HgMnF6 in #12 by r²SCAN+rVV10 -> magnetic moment per atom 0.38 μ_B/atom
carbon ditelluride in #205 by LAK (remark: doubtful: it includes the strain energy of another functional's geometry) -> E − E(Ibam) 665.8 meV per atom
carbon dioxide phase III, under an applied pressure of 2 GPa by HSE06+D3 -> lattice parameter along the a axis 5.229 angstrom, b-axis lattice constant 4.681 angstrom, c-axis lattice parameter 6.315 angstrom, ρ_calc 1.891 g/cm^3, nearest-neighbor distance averaged over all atoms 1.161 angstrom, shortest O–neighbor distance in the first coordination shell 1.161 angstrom; vs experiment: CO2 (solid, Pa-3) at ambient pressure: density = 1.53 g/cm³
VAu in #123, uniaxial [001] strain of -1.5% by r²SCAN -> ρ_calc 13.52 g/cm^3, maximum distance from Au to its first-shell neighbors 2.801 angstrom, mean transverse normal strain 0.788 %
TaCo4Cu in #216, (001) in-plane biaxial strain of +4.5%, no out-of-plane cell relaxation by EAM (force field) -> total energy per atom referenced to zero strain 50.78 meV per atom, ⟨σ_∥⟩ (tension positive) 13.00 GPa
RhGa in #198, +1% (001) biaxial strain by optPBE-vdW -> calculated band gap 0.00 eV
Pb2CdSnTe4 in #123, P4mm chemical order, 57% hetero-pairs by r²SCAN -> energy per atom referenced to the P4mm-ordered phase with 29% unlike pairs 8.237 meV per atom
CdY in #221 by PET-OMat-S (machine-learned potential) -> V/N 26.4 Å³/atom; vs experiment: volume = 25.72 Å³/atom (diffraction)